Simulation summary

Calculations on trigonal GaAlNAs in P3m1 (+4.5% shear strain between [0001] and [1-100]) with PBE yield a density of states within about 0.2 eV of the Fermi level of 0.143 states/eV per atom, an energy relative to the unstrained cell of 4.392 meV/atom, a shear stress of 1.800 GPa and a mean Fermi velocity of 4.032 10⁵ m/s.
Calculations on monoclinic MgZnO2 in Cm (Cm order with 56% unlike pairs) with PBEsol yield a lattice constant a of 11.71 Å, a lattice constant b of 3.269 Å, a lattice constant c of 7.656 Å, a density of 4.261 g/cm³, a mean distance to the nearest neighbour of 1.969 Å and a β of the conventional cell of 104.0 °.
Calculations on an isolated sheet of GeSSe (+1% biaxial strain in its plane) with PBE (remark: doubtful) yield an ionization energy of 6.18 eV.
Calculations on tetragonal Mg2SSe in P-4m2 (-1% uniaxial strain along [110]) with PBEsol yield a lattice constant a of 4.086 Å, a lattice constant c of 5.808 Å, a density of 2.734 g/cm³, a mean distance to the nearest neighbour of 2.485 Å, a shortest distance from S to its first shell of neighbours of 2.463 Å and a longest distance from S to its first shell of neighbours of 2.463 Å.
Calculations on rhombohedral Hg5S3Se2 in R3m (+2% biaxial strain in the (0001) plane, other dimensions held) with Stillinger-Weber (force field) yield an energy relative to the unstrained cell of 8.909 meV/atom and a mean in-plane stress, positive in tension of 2.625 GPa.
Calculations on trigonal CaCdCo5Zn5 in P3m1 with WC yield a net moment of 0.52 μB/atom.
With r²SCAN, we obtain for TaV2MoS6 in R3 (remark: doubtful: it includes the strain energy of another functional's geometry) an energy of formation of -1.08 eV/atom.
Calculations on a sheet of MoSe2 with HSE06@PBE yield a computed band gap of 2.06 eV.
Calculations on hexagonal V2NbN3 in P-6 (+2.25% biaxial strain in the (0001) plane, other dimensions held) with r²SCAN yield a mean distance to the nearest neighbour of 1.989 Å, a shortest distance from Nb to its first shell of neighbours of 2.164 Å and a longest distance from Nb to its first shell of neighbours of 2.164 Å.
In the lab, NbP (I41md) shows a highest zone-centre phonon of 391 cm⁻¹ (single crystal, Raman at room temperature). Calculations on tetragonal NbP in I41md with PBEsol (remark: without LO-TO splitting) yield a top optical phonon of 391 cm-1.
With HSE06@PBE, we obtain for trigonal In3GaTe2Se2 in P3m1 a computed smallest direct gap of 0.796 eV.
Calculations on orthorhombic GeBi2S2Te2 in Imm2 with SevenNet-l3i5 (machine-learned potential) yield an energy of formation of -0.15 eV/atom.
Calculations on LiBe2Ge2 in P4/nmm with WC yield a volume of 14.4 Å³/atom.
Calculations on monoclinic AuCu3Sn4 in C2 (-1% biaxial strain in the (001) plane) with r²SCAN yield a volume of 19.5 Å³/atom.
Calculations on orthorhombic CdZn3STe3 in Pmm2 with PBE yield a volume of 28.4 Å³/atom.
With SevenNet-l3i5 (machine-learned potential), we obtain for cubic ThNiSn in F-43m an energy of formation of -0.70 eV/atom.
With HSE06, we obtain for rhombohedral HfTiO4 in R-3m a computed smallest direct gap of 3.332 eV.
With SCC-DFTB (tight binding), we obtain for Ag in C2/m (-1.2% biaxial strain in the (001) plane) a density of states within about 0.2 eV of the Fermi level of 0.336 states/eV per atom, a mean Fermi velocity of 11.70 10⁵ m/s, an energy relative to the unstrained cell of 0.855 meV/atom and a mean in-plane stress, positive in tension of -0.584 GPa.
In the lab, YP (Fm-3m) shows a formation enthalpy of -73.7 kcal/mol (NaCl type). With PBEsol, we obtain for cubic YP in Fm-3m an energy of formation of -1.68 eV/atom.
With PBE, we obtain for monoclinic MgZn2O3 in Cm a volume of 12.3 Å³/atom.
With PET-OMat-S+D3(BJ) (machine-learned potential), we obtain for LiSbSe2 in I41/amd a volume of 22.0 Å³/atom.
Calculations on Zn2SeTe in P3m1 with PBEsol yield a lowest optical phonon at the zone centre (negative if imaginary) of 41.26 cm⁻¹.
In the lab, unstrained ZrO2 (monoclinic, P21/c) shows a highest zone-centre phonon of 757 cm⁻¹ (highest Raman-active mode, Raman spectroscopy). Calculations on ZrO2 in Pca21 (+2% biaxial strain in the (100) plane) with PBE (remark: without LO-TO splitting) yield a top optical phonon of 671 cm-1.
Calculations on Si2N2O in Cmc21 (+2% biaxial strain in the (100) plane) with HSE06@PBE yield a computed smallest direct gap of 6.289 eV.
With PBE, we obtain for orthorhombic Zr2Mo2InTe8 in Imm2 (+1% biaxial strain in the (001) plane, other dimensions held) a net moment of 0.05 μB/atom.
With r²SCAN, we obtain for a sheet of Ta2Nb2TeSe7 (remark: doubtful) a work function of 4.93 eV.
With LDA, we obtain for MoN in P63/mmc a lowest optical phonon at the zone centre (negative if imaginary) of 118.9 cm⁻¹.
Calculations on Al2PAs in P3m1 (+1% biaxial strain in the (0001) plane) with r²SCAN (remark: without LO-TO splitting) yield a top optical phonon of 465 cm-1.
In the lab, unstrained LiH (Fm-3m) shows a highest zone-centre phonon of 592 cm⁻¹ (zone-centre TO phonon). With LDA, we obtain for NaCl-type LiH (+1% uniaxial strain along [111]) (remark: without LO-TO splitting) a top optical phonon of 648 cm-1.
Calculations on La2PbHfO6 in R-3 with PBE+U yield a computed band gap of 2.58 eV.
With PET-OMAD-S (machine-learned potential), we obtain for trigonal Ge3Si in P3m1 (-2.4% uniaxial strain along [1-100]) an energy relative to the unstrained cell of 4.516 meV/atom and a uniaxial stress, positive in tension of -2.741 GPa.
With r²SCAN, we obtain for tetragonal CsRbGe2Cl6 in P4/mmm a computed band gap of 0.74 eV.